First-principles data

Q: What does SevenNet-l3i5 (machine-learned potential) give for CuAu-ordered Ga0.5Al0.5N?
A: The volume is 11.2 Å³/atom.

Task: estimate the DFT-PBEsol result for InAl2NAs2 (I-4m2).
Answer: volume 19.0 Å³/atom

In the lab, LaCu2 (P6/mmm) at ambient pressure shows a volume of 20.81 Å³/atom (diffraction).
Task: estimate the optB88-vdW result for LaCu2 (P6/mmm) (at 5 GPa).
Answer: volume 19.5 Å³/atom

Task: estimate the DFT-PBEsol result for BAl2As3 (P3m1).
Answer: volume 19.8 Å³/atom

Task: estimate the DFT-PBEsol result for NbAl (I41/amd).
Answer: volume 16.5 Å³/atom

Experimentally, TiGa3 (I4/mmm) has a volume of 15.75 Å³/atom (diffraction).
Q: What does PBE+SOC give for D022-TiGa3?
A: The volume is 15.9 Å³/atom.

Q: What does MS2 give for AgCu2Ge (Fm-3m)?
A: The volume is 13.9 Å³/atom.

When BaAlGeH (P3m1) at ambient pressure is measured, the volume is 21.32 Å³/atom (300 K, diffraction).
Task: estimate the DFT-PBEsol result for BaAlGeH (P3m1) (at 8 GPa).
Answer: volume 18.2 Å³/atom

Experiment gives unstrained MgMoN2 (P63/mmc) a volume of 9.68 Å³/atom (298 K, diffraction).
Task: estimate the DFT-PBE result for rocksaline MgMoN2 (-1% biaxial strain in the (0001) plane).
Answer: volume 9.8 Å³/atom

Experiment gives CdS (F-43m) a volume of 24.81 Å³/atom (diffraction).
Q: What does DFT-PBE give for zinc-blende CdS (F-43m)?
A: The volume is 25.9 Å³/atom.

Measurements on TiGeSb (P4/nmm) find a volume of 18.76 Å³/atom (295 K, diffraction).
Task: estimate the PET-OMat-S (machine-learned potential) result for TiGeSb (P4/nmm).
Answer: volume 19.1 Å³/atom

Task: estimate the PET-OMAD-S (machine-learned potential) result for rocksalt HfC (Fm-3m) (-3% uniaxial strain along [001]).
Answer: volume 12.0 Å³/atom